Cu3Sc5In2S10 [No. 10] was studied in r²SCAN+rVV10, where its V/N equals 20 Å3/atom. InAlO3 [No. 194] was studied in the study of doping limits (r²SCAN, against HSE06's band edges), where its p-type Fermi-level pinning energy above the valence-band maximum equals 0.76 eV and its E_CBM − E_pin for n-type doping equals -0.65 eV. Within DFT-r2SCAN, Co3Au6Ge5 [No. 162] is found to have a magnetic moment per atom of 0.0 Bohr magnetons per atom. Ni8Zn3Si13 [No. 216] was studied in DFT-r2SCAN, where its enthalpy of formation equals -0.4 eV atom⁻¹. Within r²SCAN+rVV10, Cs2AsSe2 [No. 14] is found to have a V/N of 40 Å3/atom. Within DFT-r2SCAN, Mo8Ge8Si7As [I4mm] is found to have a theoretical band-gap energy of 0.0 eV. Within DFT-r2SCAN, sapphire (Al2O3) is found to have a ρ of 3.99 g/cm³, an energy relative to the most stable decomposition products of -313 meV/atom and a cohesive energy of the solid of 6.45 eV atom⁻¹. Measurements on it find a density of 3.99 g/cm³ (hexagonal, 298 K) and a cohesive energy of 6.38 eV per atom (rhombohedral, atomization enthalpy at 298 K, thermochemical cycle). Within evGW0, chalcopyrite LiInS2 [No. 122] is found to have a theoretical band-gap energy of 4.1 eV. In experiments on LiInS2 (orthorhombic wurtzite-type (beta-NaFeO2 type), Pna21), the band gap is 3.57 eV (single crystal, 300 K, optical absorption edge). CoCuAl2 [Cmme] was studied in DFT-r2SCAN, where its V/N equals 12 Å3/atom. The (103) face of Ta2VO6 [No. 141] was studied in DFT-r2SCAN, where its surface formation energy equals 1.1 J/m^2. The neutral tungsten vacancy in W2NiPt3 [No. 47] was studied in DFT-r2SCAN, where its net magnetic moment of the vacancy supercell relative to the pristine supercell equals 0.00 μB. Cs3KAu2Br2 [No. 123] was studied in DFT-HSE06, where its theoretical min. direct gap equals 1.89 eV and its theoretical band gap with SOC equals 1.06 eV. The (111) face of monoclinic LaS2 was studied in r²SCAN+rVV10, where its surface formation energy equals 0.8 J/m^2. Within r²SCAN+U+rVV10, CaMo3F20 [No. 2] is found to have a theoretical band-gap energy of 3.3 eV. YCu3P2 [No. 164] was studied in DFT-r2SCAN, where its theoretical band-gap energy equals 0.0 eV. Within DFT-r2SCAN, the (010) face of Ti4CuAu3 [No. 25] is found to have a work function φ of 4.3 eV. PrNi2Sb2 [No. 129] was studied in DFT-r2SCAN, where its K_0 equals 106 GPa. BaB4O7 [No. 31] was studied in DFT-r2SCAN, where its V/N equals 9 Å3/atom. CF-type CaAl2O4 was studied in DFT-r2SCAN, where its hydrogenic donor binding energy equals 184.05 meV, its effective donor Bohr radius a_D equals 3.6 Å and its ε_static (point-charge screening) equals 11.2. Mg2Hf3Zr2O12 [No. 2] was studied in DFT-r2SCAN, where its magnetic moment per atom equals 0.0 Bohr magnetons per atom. The (10-11) face of 6H-perovskite Ba3DyRu2O9 was studied in DFT-r2SCAN, where its H2O adsorption energy at a metal or metalloid cation site equals -1.56 eV, its NH3 adsorption energy at a metal or metalloid cation site equals -1.38 eV and its adsorption energy difference (H2O minus NH3) at a metal or metalloid cation site equals -0.18 eV. Within r²SCAN+rVV10, the (11-20) face of Ge5O(AsO4)6 [No. 148] is found to have an ionization energy (IE) calculated with a semilocal XC functional of 10.40 eV and an electron affinity at the semilocal level of 6.78 eV. Within r²SCAN+rVV10, CsGe3P3 [No. 12] is found to have a magnetic moment per atom of 0.0 Bohr magnetons per atom. Within r²SCAN+rVV10, Cs2WO(O2)F4 [No. 36] is found to have a modulus of elasticity in shear of 7 GPa and a Young's modulus E of 19 GPa. Within r²SCAN+U+rVV10, CuNbO3 [No. 12] is found to have a V/N of 13 Å3/atom. Measurements on it find a volume of 13.54 Å³/atom (diffraction). Within r²SCAN+U, alpha-VO(SO4) is found to have a theoretical band-gap energy of 1.8 eV. Within r²SCANh, In31MoO32 [No. 99] (remark: the magnetic order is undecided) is found to have a maximum local magnetic moment of 1.55 μB and a μ_0M of 0.03 T. Pt2NiGa [No. 139] was studied in DFT-r2SCAN, where its enthalpy of formation equals -0.5 eV atom⁻¹. The (001) surface of Cs2NaSiSe [P-42m] was studied in HSE06, as a correction to r²SCAN+rVV10, where its ionisation potential at the HSE06 level equals 1.89 eV and its HSE06 electron affinity equals -0.02 eV. Within the study of doping limits (r²SCAN, against HSE06's band edges), Mg5InGa6Al3Te20 [C2] is found to have a p-type Fermi-level pinning energy above the valence-band maximum of 0.82 eV, an E_CBM − E_pin for n-type doping of 0.77 eV and a lower of the n-type and p-type doping limits of 0.77 eV. Ho2Pt [No. 62] was studied in DFT-r2SCAN, where its ρ equals 11.98 g/cm³, its energy relative to the most stable decomposition products equals -27 meV/atom and its total density of states (TDOS) at E_F equals 0.86 per eV per atom. CsRbZn8Sb2Te6O32 [No. 3] was studied in DFT-r2SCAN, where its K_0 equals 109 GPa.